| compound | space group | system | functional | volume [Å³ per atom] | experiment |
|---|---|---|---|---|---|
| D0a Ni₃Nb | - | (001) plane strained biaxially by +1.5% | GGA-PBEsol | 12.1 | unstrained Ni3Nb (Pmmn): volume = 12.32 Å³/atom (diffraction) |
| Hf3Zr2C5 | C2/m | -1.6% uniaxial strain along [001] | GGA-PBE | 12.6 | - |
| intermetallic AuCu₅Sn₆ | C2/m, no. 12 | (010) plane strained biaxially by +3% | GGA-PBE | 20.6 | - |
| lutetium yttrium nickel silicide LuYNi₄Si₄ | C2/m, no. 12 | (001) plane strained biaxially by -0.75% | SevenNet-l3i5 (machine-learned potential) | 14.6 | - |
| HfTiSi8C10 | Cm | - | PET-OMat-S (machine-learned potential) | 11.3 | - |
| zincblende gallium nitride | F4̄3m, no. 216 | (110) plane strained biaxially by +2% | GGA-PBEsol | 11.7 | unstrained GaN (P63mc): volume = 11.52 Å³/atom (diffraction) |
| intermetallic AuAg | P6̄m2, no. 187 | - | EAM (force field) | 16.8 | - |
| ordered Hf₀.₅Zr₀.₅O₂ | P4̄m2, no. 115 | (001) plane strained biaxially by +1.5% | revPBE | 11.9 | - |
| strontium lead zirconium oxide SrPbZr₂O₆ | P4/mmm, no. 123 | - | MACE-MPA-0 (machine-learned potential) | 14.8 | - |
| yttrium scandium gallium nitride Y₂ScGaN₄ | Cm, no. 8 | - | PET-OMAD-S+D3(BJ) (machine-learned potential) | 12.2 | - |
| intermetallic Au₂Ni₂In | P3m1, no. 156 | - | GGA-PBEsol | 15.4 | - |
| SnGe₂SiO₈ | Cmmm, no. 65 | - | r²SCAN | 9.6 | - |
| VN | P63/mmc | - | WC | 8.5 | VN (Fm-3m): volume = 8.77 Å³/atom (diffraction) |
| AlGaB₂N₄ | P3m1, no. 156 | under 2 GPa | PBE+D3(BJ) | 9.7 | - |
| titanium tungsten nitride TiWN₂ | P6̄m2, no. 187 | under 4 GPa | GGA-PBEsol | 9.5 | - |
| MoWS₃Se | P3m1, no. 156 | uniaxial strain ε = -1.2% along [0001] | GFN1-xTB (tight binding) | 17.6 | - |
| ordered In₀.₅Al₀.₅N | P3m1, no. 156 | - | WC | 13.1 | - |
| In6WO12 | R-3 | - | CHGNet 0.3.0 (machine-learned potential) | 12.8 | volume = 12.19 Å³/atom (diffraction) |
| RuCo3Si8 | C2/m | at 3 GPa | GFN1-xTB (tight binding) | 14.1 | - |
| shandite-type Pb₂Ni₃Se₂ | R3̄m, no. 166 | (101̄0) plane strained biaxially by +1.5% | GGA-PBEsol | 18.5 | unstrained Pb2Ni3Se2 (R-3m): volume = 18.59 Å³/atom (diffraction) |
| Pb3Se2Te | C2/m | Immm order | GFN1-xTB (tight binding) | 27.3 | - |
| intermetallic PtRhAl₄ | P4/mmm, no. 123 | uniaxial strain ε = +1.5% along [100] | GGA-PBEsol | 17.2 | - |
| SnSi₃C₂Ge₂ | Cm, no. 8 | (010) plane strained biaxially by +0.5% | GFN1-xTB (tight binding) | 16.2 | - |
| lithium lanthanum niobium oxide LiLaNb₂O₇ | I4̄m2, no. 119 | - | MACE-MPA-0 (machine-learned potential) | 13.9 | - |